{"formula": "H3 I1 Si1", "sg": "Pmn2_1", "xc": "r2SCAN+D3(BJ)", "remark": "without LO-TO splitting", "highest phonon wavenumber at q = 0 (without LO–TO splitting) [cm⁻¹]": 2261}
{"formula": "AuF2 (gold(II) fluoride)", "sg": "Cmce", "case": "[001] axis strained uniaxially by -2%", "xc": "r2SCAN+D3(BJ)", "remark": "without LO-TO splitting", "highest phonon wavenumber at q = 0 (without LO–TO splitting) [cm⁻¹]": 493}
{"formula": "Si7C", "sg": "I-42m", "xc": "DFT (r2SCAN)", "remark": "without LO-TO splitting", "highest phonon wavenumber at q = 0 (without LO–TO splitting) [cm⁻¹]": 692}
{"formula": "AsF3 (arsenic(III) fluoride)", "sg": "Pna2_1", "case": "at a pressure of 1.5 GPa", "xc": "PET-MAD-S 1.6+D3(BJ) (machine-learned potential)", "remark": "without LO-TO splitting", "highest phonon wavenumber at q = 0 (without LO–TO splitting) [cm⁻¹]": 688}
{"formula": "Cd2 Hg1 Se5 Zn2", "sg": "R3m", "xc": "PET-OMAD-S+D3(BJ) (machine-learned potential)", "remark": "without LO-TO splitting", "highest phonon wavenumber at q = 0 (without LO–TO splitting) [cm⁻¹]": 237}
{"formula": "M'-type gadolinium orthotantalate", "xc": "hybrid DFT (HSE06)", "remark": "without LO-TO splitting", "highest phonon wavenumber at q = 0 (without LO–TO splitting) [cm⁻¹]": 820}
{"formula": "S1 Se2 Zn3", "sg": "Imm2", "xc": "DFT-PBEsol", "remark": "without LO-TO splitting", "highest phonon wavenumber at q = 0 (without LO–TO splitting) [cm⁻¹]": 308}
{"formula": "Cd4 Hg1 Te5", "sg": "R3m", "case": "+4.5% shear, axes [11-20] and [0001]", "xc": "PET-MAD-S 1.6 (machine-learned potential)", "remark": "without LO-TO splitting", "highest phonon wavenumber at q = 0 (without LO–TO splitting) [cm⁻¹]": 158}
{"formula": "L12 ZrPt3", "sg": "Pm-3m", "case": "(001)-plane biaxial strain: +1.5%", "xc": "DFT (r2SCAN)", "remark": "without LO-TO splitting", "highest phonon wavenumber at q = 0 (without LO–TO splitting) [cm⁻¹]": 167}
{"formula": "Ba1 H1 Sb1 Zn1", "sg": "P3m1", "xc": "DFT-PBEsol", "remark": "without LO-TO splitting", "highest phonon wavenumber at q = 0 (without LO–TO splitting) [cm⁻¹]": 1196}
{"formula": "Ti5Mo4Al", "sg": "P4/mmm", "xc": "DFT-PBEsol", "remark": "without LO-TO splitting", "highest phonon wavenumber at q = 0 (without LO–TO splitting) [cm⁻¹]": 318}
{"formula": "Br1 C2 N2 Rb1", "sg": "C2/m", "case": "same cell size and shape as KC2N2Br", "xc": "PET-MAD-S 1.6 (machine-learned potential)", "remark": "without LO-TO splitting", "highest phonon wavenumber at q = 0 (without LO–TO splitting) [cm⁻¹]": 2201}
{"formula": "Be2 Cd1 Hg1 Se4", "sg": "I-4", "xc": "hybrid DFT (HSE06)", "remark": "without LO-TO splitting", "highest phonon wavenumber at q = 0 (without LO–TO splitting) [cm⁻¹]": 495}
{"formula": "Al1 B2 Ga1 Sb4", "sg": "Cm", "xc": "DFT (r2SCAN)", "remark": "without LO-TO splitting", "highest phonon wavenumber at q = 0 (without LO–TO splitting) [cm⁻¹]": 552}
{"formula": "RhSn", "sg": "P63/mmc", "xc": "PET-OMAD-S (machine-learned potential)", "remark": "without LO-TO splitting", "highest phonon wavenumber at q = 0 (without LO–TO splitting) [cm⁻¹]": 211}
{"formula": "Ba1 Ga1 Rh1", "sg": "P4/nmm", "xc": "DFT (r2SCAN)", "remark": "without LO-TO splitting", "highest phonon wavenumber at q = 0 (without LO–TO splitting) [cm⁻¹]": 224}
{"formula": "Mg3 Mn3 Se4 Te2", "sg": "P3m1", "case": "(0001)-plane biaxial strain: +3%", "xc": "CHGNet 0.3.0+D3(BJ) (machine-learned potential)", "remark": "not the ground state; without LO-TO splitting", "highest phonon wavenumber at q = 0 (without LO–TO splitting) [cm⁻¹]": 235}
{"formula": "Ni1 P1 Pd1", "sg": "P-62m", "case": "same cell size and shape as PdNiAs", "xc": "DFT-PBEsol", "remark": "without LO-TO splitting", "highest phonon wavenumber at q = 0 (without LO–TO splitting) [cm⁻¹]": 295}
{"formula": "Al1 Ga1 N2", "sg": "Pmn2_1", "xc": "DFT-PBEsol", "remark": "without LO-TO splitting", "highest phonon wavenumber at q = 0 (without LO–TO splitting) [cm⁻¹]": 714}
{"formula": "Fe2 O6 Sr1", "sg": "P-31m", "xc": "DFT (r2SCAN)", "remark": "not the ground state; without LO-TO splitting", "highest phonon wavenumber at q = 0 (without LO–TO splitting) [cm⁻¹]": 695}
{"formula": "hexagonal close-packed nickel", "xc": "BEEF-vdW", "remark": "without LO-TO splitting", "highest phonon wavenumber at q = 0 (without LO–TO splitting) [cm⁻¹]": 279}
{"formula": "In1 Sb1 V6", "sg": "Pm-3", "xc": "PET-OMat-S (machine-learned potential)", "remark": "without LO-TO splitting", "highest phonon wavenumber at q = 0 (without LO–TO splitting) [cm⁻¹]": 247}
{"formula": "Sn2O3 (ditin trioxide)", "sg": "P2_1/c", "case": "(001)-plane biaxial strain: -2.25%", "xc": "DFT (r2SCAN)", "remark": "without LO-TO splitting", "highest phonon wavenumber at q = 0 (without LO–TO splitting) [cm⁻¹]": 660}
{"formula": "NiSn", "sg": "P63/mmc", "case": "-1.5% uniaxial strain along [0001]", "xc": "HSEsol", "remark": "without LO-TO splitting", "highest phonon wavenumber at q = 0 (without LO–TO splitting) [cm⁻¹]": 289}
{"formula": "rock salt lead(II) telluride", "xc": "DFT-PBEsol", "remark": "without LO-TO splitting", "highest phonon wavenumber at q = 0 (without LO–TO splitting) [cm⁻¹]": 44, "observed": "highest zone-centre phonon 31.7 cm⁻¹ (a transverse optical mode, at 300 K)"}
{"formula": "As1 Bi1 Ga1 In1", "sg": "I2_12_12_1", "xc": "PET-OMAD-S (machine-learned potential)", "remark": "without LO-TO splitting", "highest phonon wavenumber at q = 0 (without LO–TO splitting) [cm⁻¹]": 222}
{"formula": "Hg3 Mg1 Te4", "sg": "Amm2", "case": "same cell size and shape as CdHg3Te4", "xc": "DFT (r2SCAN)", "remark": "without LO-TO splitting", "highest phonon wavenumber at q = 0 (without LO–TO splitting) [cm⁻¹]": 241}
{"formula": "CsSrH2F", "sg": "P4/mmm", "case": "at 0.5 GPa", "xc": "DFT-PBEsol", "remark": "without LO-TO splitting", "highest phonon wavenumber at q = 0 (without LO–TO splitting) [cm⁻¹]": 1087}
{"formula": "Mg3 O8 Si1 Zn3", "sg": "C2/m", "xc": "DFT-PBEsol", "remark": "without LO-TO splitting", "highest phonon wavenumber at q = 0 (without LO–TO splitting) [cm⁻¹]": 627}
{"formula": "Ag1 I5 Na4", "sg": "Immm", "xc": "hybrid DFT (HSE06)", "remark": "without LO-TO splitting", "highest phonon wavenumber at q = 0 (without LO–TO splitting) [cm⁻¹]": 160}
{"formula": "InB4P3As2", "sg": "Imm2", "xc": "GFN1-xTB (tight binding)", "remark": "without LO-TO splitting", "highest phonon wavenumber at q = 0 (without LO–TO splitting) [cm⁻¹]": 681}
{"formula": "Ag1 C4 In1 N4", "sg": "P-43m", "xc": "DFT (r2SCAN)", "remark": "without LO-TO splitting", "highest phonon wavenumber at q = 0 (without LO–TO splitting) [cm⁻¹]": 2276}